First-principles data

Calculations on Ti2Co2RhIrAl2 (P-4m2) with r²SCAN yield a d(log moment)/d(log volume) of 1.27 and an incompressibility K of 199 GPa.
With r²SCAN, we obtain for Zr3Ni2Ga6 (Pmmn) a N_4d(EF) of Zr in states/(eV·Zr atom) of 0.60, a N_3d(EF) of Ni in states/(eV·Ni atom) of 0.57, a N_4s(EF) of Ga in states/(eV·Ga atom) of 0.023 and a N_4p(EF) of Ga in states/(eV·Ga atom) of 0.15.
Calculations on La3Ga8Al3 (Immm) with r²SCAN yield a maximum ρλ over the transport axes of 27.8 ×10⁻¹⁶ Ω m².
With r²SCAN, we obtain for Ca2PdAl6 (P-3m1) a N_3d(EF) of Ca in states/(eV·Ca atom) of 0.41, a N_4d(EF) of Pd in states/(eV·Pd atom) of 0.24 and a N_3p(EF) of Al in states/(eV·Al atom) of 0.30.
Calculations on Zr3RuZn2 (P-3m1) with r²SCAN yield an ε2^inter(3 eV) of 16 and an ε2^inter(5 eV) of 7.6.
Calculations on NiCrN2 (I-42d) with r²SCAN yield a ΔEf of -0.33 eV/atom.
Calculations on K2EuO3 (C2/c) with r²SCAN yield a computed VBM–CBM gap of 0.15 eV.
Calculations on Zr3TaS8 (R-3m) with r²SCAN+rVV10 yield an ωp of 2.46 eV, a root-mean-square Fermi velocity of 3.95 ×10⁵ m/s, a ρλ of 33.7 ×10⁻¹⁶ Ω m², a minimum unscreened plasma frequency of 1.53 eV, a plasma frequency along the direction where it is highest of 2.81 eV and a ρλ product along the best axis of 26.7 ×10⁻¹⁶ Ω m².
With r²SCAN+rVV10, we obtain for Ba3PbBr8 (I4/mmm) an occupied Br 4p band centre relative to the VBM of -1.14 eV.
Calculations on Y2RhIr4Ge3 (P-4m2) with r²SCAN yield a G of 55.2 GPa, an elastic modulus of 151 GPa, a Poisson ratio of 0.36, a ρ_calc of 11.9 g/cm³, an incompressibility K of 182 GPa and a universal anisotropy index A^U of 0.15.
With r²SCAN, we obtain for LiLaW2O8 (P-1) a ΔEf of -2.75 eV/atom.
With r²SCAN, we obtain for Ti4In2C (I41/amd) a magnetisation μ0M of 0.15 T and an electron spin polarisation at εF of -34 %.
Calculations on quadruple perovskite EuCu3Fe4O12 with HSE06 yield a computed VBM–CBM gap of 2.00 eV. When it is measured, the band gap is 0.12 eV (A-site ordered quadruple perovskite, low-temperature antiferromagnetic insulator, ceramic, infrared reflectivity).
With r²SCAN, we obtain for CeCuGa3 (I4mm) an average volume of cerium atoms by Bader partitioning of 21.5 Å3, an average volume of copper atoms by Bader partitioning of 16.4 Å3 and an average volume of gallium atoms by Bader partitioning of 18.4 Å3.
Calculations on C11H6ClO3P (P-1) with r²SCAN+rVV10 yield an O 2p orbital occupancy per atom of 4.5, an occupied O 2p band centre relative to the VBM of -4.79 eV, a Cl 3p orbital occupancy per atom of 5.3 and an occupied Cl 3p band centre relative to the VBM of -3.01 eV.
Calculations on Ga3Sn(BO3)4 (R32) with r²SCAN shifted to the HSE06 gap yield a refractive index perpendicular to the c axis at 589 nm of 1.64 and a RI at 589 nm (along c) of 1.74.
Calculations on SrNiSi (P21/c) with r²SCAN yield a Ni 3d orbital occupancy per atom of 9.0, a centre of gravity of the occupied Ni 3d states with respect to the Fermi energy of -2.14 eV, a Si 3p orbital occupancy per atom of 3.5 and a centre of gravity of the occupied Si 3p states with respect to the Fermi energy of -2.56 eV.
With r²SCAN, we obtain for ScZrMnSi2 (C2/m) an incompressibility of 119 GPa.
Calculations on K3SiSe3 (C2/m) with r²SCAN+rVV10 yield an energy spacing of the two uppermost valence bands of 0.00 eV.
With r²SCAN, we obtain for Co2Ni5Ir2 (P-1) a mean Bader charge on cobalt atoms of 0.34 e, a mean Bader charge on nickel atoms of 0.07 e and a mean Bader charge on iridium atoms of -0.51 e.
With r²SCAN, we obtain for Hf4C2S (R-3m) a maximum ρλ over the transport axes of 152 ×10⁻¹⁶ Ω m² and a spin polarization of the current of 25 %.
With r²SCAN, we obtain for ErAuIn (P-62m) a density of electronic states at εF of 0.32 per eV per atom.
Calculations on Sr2PuCl8 (C2/m) with r²SCAN+rVV10 yield an electron mass 11° off the [101] direction of 49 mₑ.
Calculations on Fe2Ir (C2/m) with r²SCAN yield a d(log moment)/d(log volume) of 0.83 and an incompressibility K of 210 GPa.
Calculations on BaFeF4 (Cmc21) with r²SCAN+U yield a G of 24.3 GPa, an elastic modulus of 64.0 GPa, a Poisson ratio of 0.32, a ρ_calc of 4.88 g/cm³, an incompressibility K of 55.4 GPa and a universal anisotropy index A^U of 0.68. In experiments on it, the density is 4.74 g/cm³.
With r²SCAN, we obtain for Li2CdGeCl6 (R3) a mh* (ab plane) of 3.4 mₑ and an effective mass of holes in the c direction of 3.0 mₑ.
Calculations on Cu3PS4 (copper(I) tetrathiophosphate) (I-42m) with r²SCAN yield a G of 37.5 GPa, an elastic modulus of 98.5 GPa, a Poisson ratio of 0.31, a ρ_calc of 4.23 g/cm³, an incompressibility K of 88.6 GPa and a universal anisotropy index A^U of 0.75.
With r²SCAN, we obtain for CrN (chromium(III) nitride) (P-6m2) an ε2^inter(0.5 eV) of 30, an ε2^inter(0.75 eV) of 21, an ε2^inter(1 eV) of 26, an ε2^inter(1.25 eV) of 18, an ε2^inter(1.5 eV) of 16 and an ε2^inter(2 eV) of 17.
Calculations on Ba3Pd4Sn2 (C2/m) with r²SCAN yield a ΔEf of -0.72 eV/atom.
Calculations on La3CuZn2 (Cmmm) with r²SCAN yield a ΔEf of -0.25 eV/atom.
With r²SCAN, we obtain for Sc4In2O (I4/mmm) an elastic modulus c11 of 163 GPa, an elastic modulus c12 of 57.0 GPa, an elastic modulus c13 of 41.0 GPa, an elastic modulus c33 of 148 GPa, an elastic modulus c44 of 25.1 GPa and an elastic modulus c66 of 78.2 GPa.
Calculations on K2NaCuF6 (Fm-3m) with r²SCAN shifted to the HSE06 gap yield a static index of refraction (electronic only) of 1.50, an electronic dielectric constant of 2.26, a n(589 nm) of 1.53, an Abbe value of 30, a threshold energy for direct absorption of 1 per micrometer of 4.27 eV and a computed absorption threshold measured from the band-gap energy of 0.10 eV.